## Fe13Mo3O24 (P-3m1)
r²SCAN+U results
formation energy: -1.70 eV per atom

## Rb3K7S5 (C2)
r2SCAN meta-GGA results
density: 2.16 g/cm³
energy above competing phases: 10 meV/atom
cohesive energy: 2.77 eV/atom

## PdCl2 (Cm)
r²SCAN+rVV10 results
computed band gap: 0.00 eV

## Fe2O3 (R-3)
r2SCAN meta-GGA results
lead of parallel spins over the best other order: -248 meV per magnetic atom

## Zn4Fe4N7 (F-43m)
r2SCAN meta-GGA results
net magnetic moment: 0.00 μB per atom

## Cs2TlBiF6 (Fm-3m)
an optimally tuned hybrid (PBE-based, with a spin-orbit correction) results
computed excess of the least direct gap over the band gap, by the optimally tuned hybrid: 0.00 eV

## Ac4O5Te (I-4)
r2SCAN meta-GGA results
formation energy: -3.36 eV per atom

## Cs2KSb (Fm-3m)
r²SCAN+rVV10 results
volume: 45.6 Å³ per atom

## CsGaS2-mC16
r²SCAN+rVV10 results
volume: 30.2 Å³ per atom
experiment: volume = 30.83 Å³/atom (diffraction)

## BeSiO2(SO4) (P2_12_12_1)
r2SCAN meta-GGA results
density: 2.39 g/cm³
energy above competing phases: 84 meV/atom
cohesive energy: 5.41 eV/atom

## KTlSe2 (I4/mcm)
r²SCAN+rVV10 results
computed band gap: 1.31 eV

## beta-molybdenum diboride
r2SCAN meta-GGA results
computed band gap: 0.00 eV
experiment: MoB2 (phase not stated): band gap = 0 eV (a metal, no gap)

## CuS (cupric sulfide) (Pm-3m)
DFT (PBE) results
volume: 14.3 Å³ per atom
experiment: CuS (P63/mmc): volume = 16.97 Å³/atom (diffraction)

## Ba3WO6 (tribarium tungstate) (Fm-3m)
HSE06 hybrid DFT results
computed least direct gap: 4.15 eV
computed band gap with spin-orbit coupling: 4.11 eV
density: 6.66 g/cm³
energy above competing phases: 102 meV/atom

## demicheleite-(I) (bismuth sulfide iodide)
DD-RSH-CAM with spin-orbit coupling results
computed excess of the least direct gap over the band gap by DD-RSH-CAM: 0.04 eV

## CsSnCl3 (cesium trichlorostannate) (Pnma), treated as non-magnetic
r²SCAN+rVV10 results
formation energy: -1.70 eV per atom